[PET-OMAD-S (machine-learned potential)] 10H-silicon carbide (space group P3m1, trigonal), -1% uniaxial deformation along [1-100]: average volume per atom = 10.3 Å3/atom [measured: unstrained SiC (P3m1): volume 10.34 Å³/atom (diffraction)]
[CHGNet 0.3.0 (machine-learned potential)] chromium antimony trisulfide, nanosheet, ε_biax = +1.2% in plane: E_strained − E_unstrained = 1.026 meV atom⁻¹, average in-plane stress σ_2D (+ tensile, − compressive) = 0.497 N/m
[optB88-vdW] trigonal WVS3Se (space group P3m1, trigonal): N(E) within ~0.2 eV of E_F = 0.386 states/eV per atom, DOS spin polarization near E_F = -37.68 %, highest spin moment of any atom = 0.572 μB
[GGA-PBEsol] trigonal W2Ta (space group P-3m1, trigonal): average volume per atom = 16.2 Å3/atom